{"compound": "hexagonal PtSn", "system": "+2% uniaxial strain along [11-20], other dimensions held", "measured": "unstrained PtSn (B8_1, P63/mmc): band gap = 0 eV (a metal, no gap)", "method": "WC", "computed Eg [eV]": 0.00}
{"compound": "CdZnPb", "space_group": "P-6m2, hexagonal", "system": "at 8 GPa", "method": "DFT-PBEsol", "computed Eg [eV]": 0.00}
{"compound": "CdHgZnS3", "space_group": "P3m1, trigonal", "system": "-3.6% biaxial strain in the (0001) plane", "method": "PBE0", "computed Eg [eV]": 1.93}
{"compound": "AgCuO", "space_group": "Cmme, orthorhombic", "system": "at 2.5 GPa", "method": "DFT-HSE06", "remark": "doubtful: the step to a band edge, which was taken from another method's bands, may not hold here", "computed Eg [eV]": 1.40}
{"compound": "Sr2ZrHfO6", "space_group": "P4mm, tetragonal", "method": "HSE06@PBE", "computed Eg [eV]": 5.39}
{"compound": "InBNP", "space_group": "R3m", "method": "PBE+D3(BJ)", "remark": "doubtful: so small a gap may close between the k-points", "computed Eg [eV]": 0.07}
{"compound": "Ca2AsBr", "space_group": "P3m1", "system": "on the lattice of Cd2AsBr", "method": "DFT-r2SCAN", "computed Eg [eV]": 1.15}
{"compound": "RbNaHI", "space_group": "P4mm", "system": "+2% uniaxial strain along [001], other dimensions held", "method": "HSE06@PBE", "computed Eg [eV]": 4.27}
{"compound": "beta-HGaO2", "measured": "HGaO2 (α, Pnma): optical gap = 5.27 eV (direct allowed transition, sol-gel dip-coated film on quartz, UV-VIS absorption)", "method": "DFT-r2SCAN", "computed Eg [eV]": 4.05}
{"compound": "Sn2AsBr", "space_group": "Amm2, orthorhombic", "system": "at 2 GPa", "method": "rVV10", "computed Eg [eV]": 0.00}
{"compound": "TiSn3S4Se4", "space_group": "C2/m, monoclinic", "system": "-2.4% uniaxial strain along [001]", "method": "DFT-r2SCAN", "remark": "doubtful: the gap is so narrow that the bands may be crossed or inverted", "computed Eg [eV]": 0.07}
{"compound": "AuAg9In2", "space_group": "Cmmm, orthorhombic", "system": "at 6 GPa", "method": "r2SCAN+rVV10", "computed Eg [eV]": 0.00}
{"compound": "W3MoS5Se3", "space_group": "P3m1, trigonal", "method": "DFT-HSE06", "computed Eg [eV]": 1.31}
{"compound": "RbAsF6", "space_group": "R-3, rhombohedral", "method": "HSE06@PBE", "computed Eg [eV]": 7.55}
{"compound": "rhombohedral BiFeO3", "system": "+3.6% biaxial strain in the (0001) plane", "method": "mBJ", "computed Eg [eV]": 2.20}
{"compound": "2H-SiC", "system": "-1% uniaxial strain along [11-20]", "measured": "unstrained SiC (2H, P63mc): band gap = 3.33 eV (indirect)", "method": "PBE0@PBE", "computed Eg [eV]": 3.74}
{"compound": "LiNbO3", "space_group": "P4mm, tetragonal", "measured": "LiNbO3 (R3c): optical gap = 3.8 eV (optical absorption)", "method": "B3LYP", "computed Eg [eV]": 3.62}
{"compound": "NaLaSn2O6", "space_group": "I-42m, tetragonal", "method": "RPBE", "computed Eg [eV]": 2.18}
{"compound": "Ta2NbSi6", "space_group": "C222, orthorhombic", "system": "+2% biaxial strain in the (001) plane", "method": "DFT-PBEsol", "computed Eg [eV]": 0.00}
{"compound": "Ga3Al2N4As", "space_group": "R3m", "method": "DFT-HSE06", "computed Eg [eV]": 0.00}
{"compound": "MgZn5O6", "space_group": "P3m1, trigonal", "system": "+2% uniaxial strain along [1-100], other dimensions held", "method": "DFT (LDA)", "computed Eg [eV]": 0.86}
{"compound": "HfTiGeSi3", "space_group": "C2, monoclinic", "system": "+2.4% biaxial strain in the (001) plane", "method": "DFT-PBEsol", "computed Eg [eV]": 0.00}
{"compound": "Cu2O", "space_group": "Pn-3m, cubic", "system": "+2.4% biaxial strain in the (110) plane", "measured": "unstrained Cu2O (Pn-3m): band gap = 2.0 eV (0 K)", "method": "PBE0", "computed Eg [eV]": 2.73}
{"compound": "WMoS4", "space_group": "P-6m2, hexagonal", "measured": "WMoS4 (alloy, P63/mmc): band gap = 1.4 eV (photoluminescence at ambient conditions)", "method": "MS2", "computed Eg [eV]": 0.93}